First-principles data

| compound | symmetry | system | method | remark | mean atomic volume [Å3/atom] | experiment |
|---|---|---|---|---|---|---|
| Mg3ZnGe8 | R-3m, no. 166 | - | HISS | - | 20.5 | - |
| MnCo2Ge | Fm-3m | - | OFR2 | - | 11.3 | - |
| ZrIrCu | Cmcm | at 20 GPa | AM05 | - | 14.7 | - |
| SrO | P63/mmc | started as P63/mmc | PBEsol | - | 19.9 | SrO (Fm-3m): volume = 14.99 Å³/atom (diffraction) |
| Rb2ZnSe2 | Ibam, no. 72 | - | LDA | - | 30.0 | - |
| Al5N2As3 | Imm2, no. 44 | - | PET-MAD-S 1.6 (machine-learned potential) | - | 16.8 | - |
| CsTlPb2Cl6 | R3, no. 146 | - | PET-MAD-S 1.6 (machine-learned potential) | - | 35.0 | - |
| α-CO | P213, no. 198 | at 0.5 gigapascals | r²SCAN+D3(BJ) | doubtful: two programs disagree under rVV10 | 18.8 | - |
| Ba2PdPtH8 | C2/m, no. 12 | - | PBEsol | - | 13.6 | - |
| CsNa2Bi | Pmmn, no. 59 | at 6 gigapascals | optB88-vdW | - | 27.7 | - |
| LiZnAsO4 | I-4, no. 82 | - | r²SCAN+rVV10 | - | 12.6 | - |
| CsCaInBr2Cl4 | C2, no. 5 | - | PET-OMat-S (machine-learned potential) | - | 38.1 | - |
| HfZr3Ga4Sb4 | I4mm | - | HISS | - | 21.4 | - |
| In3Al2N2P3 | R3m, no. 160 | -1.2% uniaxial strain parallel to [1-100] | r2SCAN | - | 19.2 | - |
| BaPtZn2Si | I4mm, no. 107 | - | PET-OMat-S (machine-learned potential) | - | 21.2 | - |
| Mg2CdTeSe2 | P21, no. 4 | - | PBEsol | - | 28.9 | - |
| Ac2O3 | P-3m1, no. 164 | - | HSE06 | - | 18.2 | volume = 18.16 Å³/atom (diffraction) |
| Cd5Sn3Se8 | R-3m, no. 166 | under biaxial strain of +3% in the (0001) plane | PBEsol | - | 24.4 | - |
| InGa2AlP4 | I-42m | - | PBEsol | - | 21.4 | - |
| Zr2TiSiO8 | C222, no. 21 | - | PBEsol | - | 12.0 | - |
| pyrochlore Lu2Ti2O7 | Fd-3m | - | r2SCAN | - | 11.4 | - |
| L12 TiIr3 | - | - | vdW-DF3-opt1 | - | 14.2 | volume = 14.36 Å³/atom (diffraction) |
| PbCdO2 | Pnma, no. 62 | at 8 gigapascals | PET-OMat-S+D3(BJ) (machine-learned potential) | - | 14.8 | - |
| GaAl2PAs2 | I-4m2, no. 119 | +2% uniaxial strain parallel to [001] | PBEsol | - | 22.1 | - |